Within HSE06 hybrid DFT, a 2D sheet of InGaSe2 in R3m (3-layer) (remark: doubtful) is found to have an E_vac − E_VBM of 6.01 eV.
A neutral Nb vacancy (site 2 of 2) in TaNb3N4 in P-6m2 (32-atom supercell, elemental reference states) was studied in DFT (PBE) (remark: doubtful: it includes the strain energy of another functional's geometry), where its defect formation enthalpy ΔHf equals 2.23 eV.
Within DFT (PBE), Sc6Ga2BAl3N12 in P31m (remark: doubtful) is found to have a hole effective mass (harmonic mean over directions) of 4.599 mₑ.
The (010) surface of InAl2As3 in Imm2 (12.4 Å film) was studied in HSEsol, where its calculated band gap Eg equals 1.50 eV.
Within optB88-vdW, a sheet of NiClI in R3m (3 layers) is found to have an energy of cleavage of 0.42 J/m².
Experimentally, ScN (Fm-3m) has a volume of 11.39 Å³/atom (diffraction). rock-salt ScN in Fm-3m was studied in MACE-MPA-0 (machine-learned potential), where its volume equals 11.5 Å^3/atom.
GaInO3 in R-3 was studied in DFT (PBEsol), where its formation enthalpy equals -1.78 eV per atom.
beta-NaFeO2-type ZnGeN2(100) surface (10.9 Å thick) was studied in DFT (PBE) (remark: doubtful: it includes the strain energy of another functional's geometry), where its surface energy σ equals 1.59 J/m².
In the lab, MoTe2 (P63/mmc) shows a volume of 24.96 Å³/atom (diffraction). Within PBE+D3(BJ), 1T'-MoTe2 is found to have a volume of 24.0 Å^3/atom.
Zr substituting for Lu in MgAgAs-type LuNiSb (1/8 substitution) was studied in optB88-vdW (remark: doubtful: it includes the strain energy of another functional's geometry), where its ΔE_sub equals 0.61 eV.
Within DFT (PBEsol), Ni3Ir in Pm-3m (remark: doubtful: it includes the strain energy of another functional's geometry) is found to have a mixing energy relative to Ir and Ni in the Fm-3m structure of 46.92 meV/atom.
hexagonal FeGe(10-10) surface (7.2 Å thick) was studied in DFT (PBE), where its nearest-neighbor distance averaged over all atoms equals 2.435 Å, its geometric slab thickness excluding atomic radii equals 5.556 Å and its closest atom–atom distance equals 2.419 Å.
PdAu2(001) surface in Cmcm (4.1 Å thick) was studied in DFT-LDA (remark: doubtful: it includes the strain energy of another functional's geometry), where its surface energy σ equals 1.92 J/m².
ScTaC2 in R-3m was studied in PET-MAD-S 1.6 (machine-learned potential), where its GH equals 168.0 GPa, its Young's modulus (Voigt–Reuss–Hill average) equals 401.5 GPa, its elastic stiffness constant C11 equals 439.2 GPa, its elastic stiffness constant C12 equals 104.3 GPa, its elastic stiffness constant C13 equals 112.7 GPa and its elastic stiffness constant C33 equals 436.8 GPa.
Within r2SCAN meta-GGA, a neutral Al vacancy in InAlSb2 in P-4m2 (32-atom host supercell) is found to have a calculated maximum gap around the Fermi energy of 0.739 eV and a calculated energy separation between the highest filled and lowest empty states of 0.000 eV.
MnCoGe2 in C2/m was studied in MACE-MPA-0 (machine-learned potential), where its lowest ω_opt(Γ) (< 0 if imaginary) equals 76.52 cm⁻¹.
TiVO4(010) surface in Cmmm (6.6 Å thick) was studied in DFT (PBEsol) (remark: doubtful: it includes the strain energy of another functional's geometry), where its surface energy σ equals 0.45 J/m².
The (11-20) surface of NaBeAs in P63/mmc (3.8 Å film) was studied in DFT (PBE), where its electron affinity χ equals 2.28 eV.
Within DFT (PBEsol), cubic TaC(110) surface (7.9 Å thick) is found to have a DOS near EF (about ±0.2 eV) of 0.441 states/eV per atom.
Within PBE0@PBE, Cs2PbSnBrCl5 in I4mm is found to have a calculated band gap Eg of 2.49 eV.
A neutral P vacancy in InAlPSb in R3m (28-atom host supercell) was studied in HSE06 hybrid DFT (remark: doubtful: the step to a band edge, which was taken from another method's bands, may not hold here), where its calculated maximum gap around the Fermi energy equals 0.358 eV and its calculated energy separation between the highest filled and lowest empty states equals 0.000 eV.
Sb substituting for Si (site 2 of 4) in Zr4RuPt3Si4 in Pm (1/8 substitution) was studied in MACE-MPA-0 (machine-learned potential), where its ΔE_sub equals 1.31 eV.
HfSTe in P3m1 was studied in vdW-DF-C09, where its volume equals 25.4 Å^3/atom.
Cl substituting for O (4-fold site) in HfZr2TiO8 in Fmm2 (1/16 substitution) was studied in DFT (PBE) (remark: doubtful: it includes the strain energy of another functional's geometry), where its ΔE_sub equals 3.95 eV.